Computed values

CLa5Te4 (space group #87); r2SCAN+rVV10; atomic volume: 31.2 Å³ per atom
pentatungsten trisilicide (space group #129), pH: 0; a Pourbaix diagram (r2SCAN, with tabulated energies of ions and oxides); Gibbs free energy relative to the stable Pourbaix phases at 0.34 V and pH 0: 3.49 eV/atom; fraction of non-O, non-H atoms dissolved or released as gas at pH 0 and 0.34 V: 38 %; volume ratio of oxygen-containing solid products to the parent phase at pH 0 and 0.34 V: 2.3